{"compound": "Zn₀.₂₅Ni₀.₇₅CO₃", "space_group": "No. 167", "system": "disordered solid solution", "method": "r²SCAN+U", "mean atomic volume [A^3/atom]": 9.1}
{"compound": "SrRu₀.₇₅Hf₀.₂₅O₃", "space_group": "No. 140", "system": "disordered solid solution", "method": "r2SCAN", "remark": "The cell didn't keep the structure that is given, since the atoms of one kind of site moved 0.23 Å together, so its values are those of a distorted form", "mean atomic volume [A^3/atom]": 12.5}
{"compound": "BaCo2(AsO4)2", "space_group": "R-3", "method": "r²SCAN+U", "mean atomic volume [A^3/atom]": 13.1, "lab value": "volume 13.08 Å³/atom (293 K, diffraction)"}
{"compound": "SrTiVO₅", "space_group": "No. 15", "method": "r2SCAN", "mean atomic volume [A^3/atom]": 12.9}
{"compound": "SrNi2As2", "space_group": "I4/mmm", "method": "r2SCAN", "mean atomic volume [A^3/atom]": 18.3}
{"compound": "V₀.₁₂₅Hf₀.₈₇₅O₂", "space_group": "No. 14", "system": "disordered solid solution", "method": "r2SCAN", "mean atomic volume [A^3/atom]": 11.3}
{"compound": "Mn₀.₀₆₇Al₀.₉₃₃As", "space_group": "No. 216", "system": "disordered solid solution", "method": "r2SCAN", "mean atomic volume [A^3/atom]": 22.9}
{"compound": "Bi1.267Ga0.733Te3", "space_group": "R-3m", "system": "random alloy", "method": "r²SCAN+rVV10", "remark": "The cell didn't keep the structure that is given, since its atoms moved up to 1.1 Å from their sites, so its values are those of a distorted form", "mean atomic volume [A^3/atom]": 34.2}
{"compound": "Al2Ti5N3", "space_group": "R-3m", "method": "r2SCAN", "mean atomic volume [A^3/atom]": 12.3}
{"compound": "Nb₁.₅V₀.₅GaC", "space_group": "No. 194", "system": "disordered solid solution", "method": "r2SCAN", "mean atomic volume [A^3/atom]": 13.8}
{"compound": "Ti₅TaC₆", "space_group": "No. 12", "method": "r2SCAN", "mean atomic volume [A^3/atom]": 10.3}
{"compound": "As₂Te₀.₃₃₃Se₂.₆₆₇", "space_group": "No. 12", "system": "disordered solid solution", "method": "r²SCAN+rVV10", "mean atomic volume [A^3/atom]": 24.9}
{"compound": "AgCu₂Se₂", "space_group": "No. 164", "method": "r²SCAN+rVV10", "mean atomic volume [A^3/atom]": 19.5}
{"compound": "Ag₂CoScF₇", "space_group": "No. 74", "method": "r²SCAN+U", "mean atomic volume [A^3/atom]": 14.0}
{"compound": "CrGeSe₃", "space_group": "No. 11", "method": "r²SCAN+rVV10", "mean atomic volume [A^3/atom]": 21.8}
{"compound": "Nb₀.₂₅Ta₀.₇₅", "space_group": "No. 229", "system": "disordered solid solution", "method": "r2SCAN", "mean atomic volume [A^3/atom]": 18.1}